Computed values

- In₅Al₂N₇ [C2]: DFT (PBEsol) shortest distance from In to its first shell of neighbours 2.137 Å, longest distance from In to its first shell of neighbours 2.175 Å
- SrZrN₂ [R-3m], -0.8% equibiaxial strain in (0001): PET-MAD-S 1.6 (machine-learned potential) (remark: without LO-TO splitting) top optical phonon 610 cm⁻¹
- Hf2Se3Te [Pm]: PBE+D3(BJ) energy relative to the P21/m order 1.475 meV/atom
- LaScO₃ [P3m1]: DFT (PBE) volume 14.2 Å³ per atom [measured: LaScO3 (Pnma): volume 13.31 Å³/atom (diffraction)]
- GeAl₂Te₄ [R-3m]: rev-vdW-DF2 density of states within about 0.2 eV of the Fermi level 0.487 states/eV per atom
- TiVSi₂ [Pmmm]: r2SCAN meta-GGA transverse speed of sound in a polycrystal 3.697 km/s, elastic Debye temperature 517.0 K
- GeSi2O6 [C222]: DFT (PBEsol) volume 14.6 Å³ per atom
- CoTi₂O₄ [Fd-3m]: PBE+U lattice constant a 8.525 Å
- Y₃TaO₇ [Cmme]: r2SCAN meta-GGA (remark: doubtful: it includes the strain energy of another functional's geometry) energy of formation -3.49 eV per atom
- PtNi₃ [C2/m], moments aligned ferromagnetically: PW91 net moment 0.58 μB per atom [measured: Ni0.75Pt0.25 (alloy): saturation moment per atom 0.44 μB]
- Sr₂NbPbO₆ [P4/mmm]: MACE-MPA-0 (machine-learned potential) energy of formation -2.37 eV per atom
- MnFeNi₂P₂ [Pmn2₁], -2% uniaxial strain parallel to [100]: DFT (PBE) density of states within about 0.4 eV of the Fermi level 0.697 states/eV per atom, spin polarisation near the Fermi level -53.48 %, largest spin moment on one atom 2.119 μB, energy relative to the unstrained cell 2.443 meV/atom, uniaxial stress, positive in tension -3.291 GPa
- SbTaO₄ [Pmn2₁]: DFT (PBEsol) bulk modulus 72 GPa
- NiFe [Pm-3m], at 5 GPa: EAM (force field) (remark: without LO-TO splitting) top optical phonon 284 cm⁻¹
- Li₅AlN₂Te [P4/mmm]: rSCAN calculated band gap 0.81 eV
- LiFeS₂O₈ [C2/m], +1.5% equibiaxial strain in (100): mBJ net moment 0.42 μB per atom
- FeCo₃Ni [R3m]: r2SCAN+rVV10 net moment 1.80 μB per atom
- Mg2GeSiO6 [R3], -1.2% biaxial strain in the (0001) plane: HSE06@PBE calculated band gap 6.82 eV
- B₂Al₃P₂As₃ [Imm2]: revPBE+D3(BJ) calculated smallest direct gap 0.377 eV
- GaAlPSb [P3m1]: DFT (PBE) energy of formation -0.23 eV per atom
- Mo₂Ru [Fm-3m]: DFT (PBE) volume 17.8 Å³ per atom
- HfZrSnO6 [P3m1], at 7.5 GPa: DFT (PBE) change in volume -3.132 %
- BiAsSeTe2, sheet, on the lattice of BiInSeTe2: HSE03 (remark: doubtful) ionization potential 5.65 eV
- InScN₂ [P3m1]: WC (remark: doubtful) hole mass (harmonic mean over directions) 0.567 m_e